First-principles data

formula & symmetry & case & method & atomic volume [Å³ per atom] & experimental value \\
\hline
triclinic Sn16Zn15OsAs24N8 & P1 & - & r2SCAN & 22 & - \\
cubic K3SbSe3 & P2_13 & - & r2SCAN+rVV10 & 33 & volume = 33.51 Å³/atom (diffraction) \\
monoclinic Ti7MnLa24O48 & Cm & - & HSE06 & 16 & - \\
thortveitite-type magnesium pyroarsenate & - & - & r2SCAN+U & 12 & volume = 11.77 Å³/atom (diffraction) \\
rhombohedral AgAsO3 & R-3 & - & r2SCAN & 12 & AgAsO3 (Pca21): volume = 13.57 Å³/atom (diffraction) \\
monoclinic Al2Cu2TeSe3 & C2 & - & r2SCAN & 23 & - \\
orthorhombic VNiO4 & Cmcm & - & r2SCAN+U & 11 & - \\
Nb2Se & P4/nmm & no spin & r2SCAN+D4 & 19 & Nb2Se (C2/m): volume = 18.51 Å³/atom (diffraction) \\
tetragonal Zn3MgSe4 & I-42m & - & HSE06 & 24 & - \\
triclinic CrCd8Hg3Te12 & P1 & - & r2SCAN+rVV10 & 34 & - \\
Ti8C2N3 & R-3m & - & r2SCAN & 12 & - \\
tetragonal CdRh2Lu3 & P4/mmm & - & r2SCAN+rVV10 & 20 & - \\